[rSCAN] SbSc₂Te [P6̄m2], keeping the Sc₂SbSe lattice: density of states within about 0.2 eV of the Fermi level = 0.452 states/eV per atom, mean Fermi velocity = 4.761 10⁵ m/s
[r2SCAN meta-GGA] Al₆AsP₅ [C222] (remark: without LO-TO splitting): highest zone-center phonon = 455 cm⁻¹
[GGA-PBEsol] Hf₂Sn [I4/mcm]: bulk modulus = 123 GPa
[r2SCAN meta-GGA] BaAg2SiS3Se [P1]: hole mass (harmonic mean over directions) = 0.440 m_e
[DFT-LDA] delta-Al₃Pd₂ (remark: without LO-TO splitting): highest zone-center phonon = 347 cm⁻¹
[MACE-MPA-0 (machine-learned potential)] MgRb₂SiTe₄ [I4̄2m]: volume = 36.9 Å³ per atom
[PET-OMat-S (machine-learned potential)] BeO [F-43m], -3% biaxial strain in the (001) plane: volume = 6.8 Å³ per atom; vs experimental value: unstrained BeO (P63mc): volume 6.90 Å³/atom (diffraction)
[GGA-PBEsol] orthorhombic tungsten diphosphide, under biaxial strain of -2% in the (001) plane: density of states within about 0.2 eV of the Fermi level = 0.164 states/eV per atom, energy relative to the unstrained cell = 15.56 meV/atom, mean in-plane stress, positive in tension = -8.837 GPa
[GGA-PBEsol] awaruite (FeNi₃): volume = 10.6 Å³ per atom; vs experimental value: volume 11.14 Å³/atom (diffraction)
[r2SCAN meta-GGA] Fe₂NiRe [P4/mmm], at 2.5 gigapascals (remark: without LO-TO splitting): highest zone-center phonon = 280 cm⁻¹
[GFN1-xTB (tight binding)] Al₂GaP₃ [Imm2], -2% uniaxial deformation along [100]: energy relative to the unstrained cell = 2.850 meV/atom, uniaxial stress, positive in tension = -2.150 GPa
[HISS] Hf2Ge [I4/mcm], -3% biaxial strain in the (001) plane: volume = 18.5 Å³ per atom
[r2SCAN meta-GGA] Cu₂SSc₂SeTe₂ [C2], keeping the Cu₂Ga₂SeSTe₂ lattice (remark: without LO-TO splitting): highest zone-center phonon = 382 cm⁻¹
[HSE06 hybrid DFT] AgInMnZn [P4mm], -0.75% uniaxial deformation along [110] (remark: doubtful: it relaxed to a cell whose proportions differ from the given one's by over 8%): theoretical band gap = 0.00 eV
[PET-OMat-S (machine-learned potential)] Pd₃Pt₄Si [I4/mmm]: volume = 15.0 Å³ per atom
[GGA-PBEsol] SrCaAl2Si2O8F2 [C2]: formation energy = -3.20 eV per atom
[SOGGA] MoNiRu₂ [P4/mmm]: density of states within about 0.2 eV of the Fermi level = 0.670 states/eV per atom, mean Fermi velocity = 4.543 10⁵ m/s
[r2SCAN meta-GGA] Bi₂CaMg₂ [P3̄m1], under biaxial strain of +0.75% in the (0001) plane: energy relative to the unstrained cell = 0.920 meV/atom, mean in-plane stress, positive in tension = 0.664 GPa
[GGA-PBEsol] Hg₄Se₂Te₅Zn₃ [R3m]: bulk modulus = 47 GPa
[WC] F₆FeLa [Fm3̄m]: magnetic moment = 0.62 μB per atom
[r2SCAN meta-GGA] hafnium monosulfide (HfS) [P6₃mc] (remark: doubtful: the gap is so narrow that the bands may be crossed or inverted): theoretical smallest direct gap = 0.246 eV
[DD-r2SCANH] InN₄Sc₂Y [Cmmm]: theoretical band gap = 1.78 eV
[HSE06 hybrid DFT] AgAsSr₂ [R3̄m], keeping the Sr₂AgP lattice: mean distance to the nearest neighbour = 3.147 Å, mean distance from the As site to its 6 nearest neighbours = 3.046 Å
[DFT-LDA] P₂Sn₂Te₅ [P3̄m1]: shear modulus (Hill average) = 32.05 GPa, Young's modulus (Hill average) = 79.26 GPa, elastic constant C11 = 101.6 GPa, elastic constant C12 = 26.12 GPa, elastic constant C13 = 36.53 GPa, elastic constant C33 = 59.35 GPa